DFT results

URhGa [P-62m] by N12 -> volume per atom 18.2 Å3/atom
CoRuHf3Si4 [Cm] by hybrid DFT (HSE06) -> volume per atom 15.4 Å3/atom
Nb8Ni3Pt [C2/m] by DFT (PBEsol) -> volume per atom 15.5 Å3/atom
Ca4Cu8GaGeAs6 [I-42m] by hybrid DFT (HSE06) -> volume per atom 17.7 Å3/atom
ordered Cd0.5Zn0.5S [Amm2] by SevenNet-0 (machine-learned potential) -> volume per atom 20.3 Å3/atom
Fe4Pt6CoNi [P4/mmm], at 6 gigapascals by DFT (r2SCAN) -> volume per atom 13.3 Å3/atom
Be3HgS4 [P-43m] by PET-OMat-S (machine-learned potential) -> volume per atom 17.2 Å3/atom
C12H7NO3 [P-1], at 1 gigapascals by r2SCAN+D3(BJ) -> volume per atom 9.1 Å3/atom [experiment: C12H7NO3 (P-1) at ambient pressure: volume 10.20 Å³/atom (293 K, diffraction)]